First-principles data

DFT (PBE) predicts that RhNiAl2 (P4/mmm, tetragonal) has a DOS within ~0.2 eV of E_F of 0.432 states/eV per atom, an average v_F of 4.699 10⁵ m/s, a shear modulus (VRH average) of 77.86 GPa, an E_Hill of 203.4 GPa, an elastic constant C11 of 243.1 GPa and an elastic constant C12 of 135.0 GPa. DFT (PBEsol) gives WMo5 (P4/mmm) (-0.8% uniaxial strain along [001]) a DOS within ~0.2 eV of E_F of 0.556 states/eV per atom, a strain-induced change in total energy of 1.302 meV/atom and a uniaxial stress (tension positive) of -3.307 GPa. optB86b-vdW predicts that VTaC2 (R-3m, rhombohedral) (-0.5% biaxial strain in the (0001) plane) has a DOS within ~0.2 eV of E_F of 0.414 states/eV per atom and an average v_F of 4.795 10⁵ m/s. DFT (PBEsol) gives PtNi3Ge2Si2 (Pm, monoclinic) a DOS within ~0.2 eV of E_F of 0.308 states/eV per atom. DFT (LDA) predicts that titanium(III) nitride (on the lattice of HfN) has a DOS within ~0.2 eV of E_F of 0.527 states/eV per atom and an average v_F of 5.940 10⁵ m/s. DFT (PBEsol) predicts that AlVAs2Br2 (I-4m2, tetragonal) (+3% biaxial strain in the (001) plane, other dimensions held) (remark: doubtful) has a DOS within ~0.2 eV of E_F of 1.105 states/eV per atom, a strain-induced change in total energy of 18.46 meV/atom and an average in-plane stress (σ_xx + σ_yy)/2 (tensile > 0) of 3.951 GPa. DFT (r2SCAN) gives rock-salt GeC (Fm-3m) (+3% biaxial strain in the (001) plane, other dimensions held) a DOS within ~0.2 eV of E_F of 0.433 states/eV per atom, an average v_F of 7.147 10⁵ m/s, a strain-induced change in total energy of 21.58 meV/atom and an average in-plane stress (σ_xx + σ_yy)/2 (tensile > 0) of 10.53 GPa. DFT (PBEsol) predicts that fluorite-type Al2Cu (-3% biaxial strain in the (001) plane) has a DOS within ~0.2 eV of E_F of 0.277 states/eV per atom, an average v_F of 11.04 10⁵ m/s, a strain-induced change in total energy of 17.12 meV/atom and an average in-plane stress (σ_xx + σ_yy)/2 (tensile > 0) of -5.967 GPa. DFT (PBEsol) gives NiPt (R-3m, rhombohedral) a DOS within ~0.2 eV of E_F of 1.473 states/eV per atom, an average v_F of 3.345 10⁵ m/s, an electron spin polarization in an energy window around E_F of -63.98 % and a max. atomic spin moment m_s of 0.775 Bohr magnetons. When Ni0.5Pt0.5 (alloy, Fm-3m) is measured, the ordered moment is 0.28 μB (for Ni, magnetic diffuse neutron scattering). PW91+U predicts that CdFeO2 (P4/mmm, tetragonal) (at 4.5 GPa) has a DOS within ~0.2 eV of E_F of 0.068 states/eV per atom, an electron spin polarization in an energy window around E_F of 64.21 % and a max. atomic spin moment m_s of 3.699 Bohr magnetons. DFT (LDA) gives carborundum (Ama2, orthorhombic) a DOS within ~0.2 eV of E_F of 0.170 states/eV per atom. DFT (PBE) predicts that AgAl (R-3m) (+2.4% uniaxial strain along [0001], other dimensions held) has a DOS within ~0.2 eV of E_F of 0.338 states/eV per atom, an average v_F of 10.25 10⁵ m/s, a strain-induced change in total energy of 5.203 meV/atom and a uniaxial stress (tension positive) of 3.849 GPa.